DFT results

HfO2: the (−111) surface of monoclinic HfO2 with 5 F and 1 H added, and 2 O removed, structure cdc8d5 / PBEsol / E_rel (start = 0): -1.56 eV
(10-12)-oriented hexagonal barium silver germanide BaAgGe surface [No. 194] / GGA-PBE / work function: 3.3 eV
trigonal Tm-Ni-In compound Tm3Ni2In4 [No. 164] / r²SCAN (remark: 4f levels left out) / theoretical Eg: 0.0 eV
orthorhombic potassium lithium bismuth antimonide K4Li2BiSb [No. 51] / HSE06+D3 / cell volume per atom: 33 Å^3/atom
(10-12)-oriented hexagonal magnesium oxide MgO surface [No. 194] / r²SCAN / E_surf: 2.1 J/m2 [expt.: MgO (phase not stated): surface energy 1.2 J/m² (single crystal, effective cleavage initiation energy, approximate mean, precracked and tested at 77 K, double-cantilever beam cleavage)]
β′-Gd2Mo3O12 / r²SCAN / cell volume per atom: 17 Å^3/atom [expt.: volume 17.03 Å³/atom (diffraction)]
monoclinic WSiO5 [No. 9] / r2SCAN+rVV10 / net magnetic moment μ: 0.0 μB/atom
monoclinic cesium lead bromide Cs2PbBr6 [No. 14] / r2SCAN+rVV10 / cell volume per atom: 39 Å^3/atom